Simulation summary

HSE06+BSE predicts that TiLiNaTeO6 (R3) has a binding energy of the lowest direct exciton of 1.129 eV, an energy of the lowest bright exciton of 3.666 eV, an onset of strong absorption (10 per μm) of 3.787 eV, a reflectance at 589 nm of 12.01 % and a refractive index at 589 nm of 2.061. DFT (r2SCAN) predicts that Co7Cr (P4/mmm) has a net magnetic moment of 1.86 μB per atom. hybrid DFT (HSE06) predicts that Hf2Ge (I4/mcm) (uniaxially strained by +3% along [110]) has a density of states within about 0.2 eV of the Fermi level of 0.327 states/eV per atom and a uniaxial stress, positive in tension of 6.213 GPa. PET-OMat-S (machine-learned potential) predicts that Mn2PdB (Cmcm) (remark: not the ground state) has a volume of 11.1 Å³ per atom. DFT (LDA) gives In2CuAg2Ni (P3m1) (remark: doubtful: it includes the strain energy of another functional's geometry) a formation energy of 0.03 eV per atom. MACE-MPA-0 (machine-learned potential) predicts that Zr2CrAg (P4/mmm) (remark: doubtful: it relaxed to a cell whose proportions differ from the given one's by over 8%) has an elastic constant C44 of 33.35 GPa, a Poisson's ratio (Hill average) of 0.336, a longitudinal speed of sound in a polycrystal of 4.239 km/s, a transverse speed of sound in a polycrystal of 2.106 km/s and an elastic Debye temperature of 264.5 K. vdW-DF-C09 gives NiIrFeTa (Pmmm) a net magnetic moment of 0.40 μB per atom. hybrid DFT (HSE06) predicts that MgLa2Cu3Al4 (P-4m2) has a density of states within about 0.2 eV of the Fermi level of 0.555 states/eV per atom. DFT (r2SCAN) gives TiZr4N5 (R-3m) a lattice constant a of 3.204 Å, a lattice constant c of 39.08 Å, a density of 6.924 g/cm³ and a mean distance to the nearest neighbour of 2.252 Å. PET-MAD-S 1.6 (machine-learned potential) gives TiW3C2Ge2 (P3m1) (lattice fixed to that of Nb3TiC2Ge2) a bulk modulus of 139 GPa. PET-OMat-S (machine-learned potential) gives SnFe7 (I4/mmm) a bulk modulus of 125 GPa. hybrid DFT (HSE06) gives Bi3Sn4Cs (P4/mmm) a calculated band gap of 0.00 eV. rev-vdW-DF2 predicts that GaBN2 (P-6m2) (at 3 GPa) has a mean electron effective mass of 0.43 electron masses. SevenNet-0 (machine-learned potential) gives Ag2Pd5Te (I4mm) (uniaxially strained by -1.2% along [001]) an energy relative to the unstrained cell of 0.518 meV/atom and a uniaxial stress, positive in tension of -0.812 GPa. As measured, unstrained CoMn2Ge (F-43m) has a saturation moment per atom of 0.7475 μB (polycrystal, 5 K, SQUID). DFT (LDA) gives CoMn2Ge (P4/mmm) ((001) plane strained biaxially by +3%) a net magnetic moment of 1.51 μB per atom. TASK gives MgNa2SiS4 (I-42m) a calculated band gap of 4.94 eV. hybrid DFT (HSE06) gives Ga3In3PAs5 (R3) (uniaxially strained by +0.5% along [0001]) a calculated band gap of 0.47 eV. HSEsol gives Co3Fe4Mn (Pmm2) (remark: doubtful: it relaxed to a cell whose proportions differ from the given one's by over 8%) a net magnetic moment of 2.58 μB per atom. DFT (PBEsol) gives SnPt (Pm-3m) a bulk modulus of 142 GPa. DFT (r2SCAN) predicts that Cu3AsSe4 (P-43m) (-3% uniaxial strain along [001]) has a volume of 21.3 Å³ per atom. TM gives gray As (at 1 gigapascals) a density of states within about 0.2 eV of the Fermi level of 0.078 states/eV per atom. HSE06@PBE gives AlGaIn6N8 (P3m1) ((0001) plane strained biaxially by +1.2%) a calculated smallest direct gap of 1.235 eV. DFT (r2SCAN) predicts that C15 Co2Nb (Fd-3m) (uniaxially strained by -3% along [001]) has a density of 9.535 g/cm³, a mean distance to the nearest neighbour of 2.458 Å, a shortest distance from Co to its first shell of neighbours of 2.335 Å, a longest distance from Co to its first shell of neighbours of 2.382 Å and a mean transverse strain of 0.998 %. DFT (PBEsol) gives TlHg2LiO4 (I-42m) a density of 9.023 g/cm³, a mean distance to the nearest neighbour of 2.080 Å, a lattice constant a of 4.873 Å, a lattice constant c of 10.49 Å and a mean distance from the O site to its 4 nearest neighbours of 2.170 Å. PET-OMat-S (machine-learned potential) gives V2Ti5 (R-3m) a shear modulus (Hill average) of 24.87 GPa, a Young's modulus (Hill average) of 69.38 GPa, an elastic constant C11 of 144.6 GPa, an elastic constant C12 of 108.9 GPa, an elastic constant C13 of 79.10 GPa and an elastic constant C33 of 167.7 GPa. PET-MAD-S 1.6 (machine-learned potential) gives PdRaCl6 (R-3m) a bulk modulus of 22 GPa. RPA@r2SCAN gives CoZrLiSi (F-43m) (remark: doubtful: it includes the strain energy of another functional's geometry) a formation energy of -0.55 eV per atom. HSEsol predicts that CuNiCoTi (Pmmm) has a calculated band gap of 0.00 eV. r2SCAN-L gives ZnPtO3 (Cmmm) a mean electron effective mass of 0.61 electron masses. SevenNet-0 (machine-learned potential) gives Na6Si2O7 (P2/c) a shear modulus (Hill average) of 24.44 GPa, a Young's modulus (Hill average) of 62.79 GPa, a Poisson's ratio (Hill average) of 0.284, a longitudinal speed of sound in a polycrystal of 5.724 km/s, a transverse speed of sound in a polycrystal of 3.142 km/s and an elastic Debye temperature of 436.0 K. HISS gives C12H12Cl4N2Ni (P-1) (remark: doubtful) a hole mass (harmonic mean over directions) of 2.188 m_e. SevenNet-0 (machine-learned potential) gives InLuSe2 (R-3m) a bulk modulus of 43 GPa.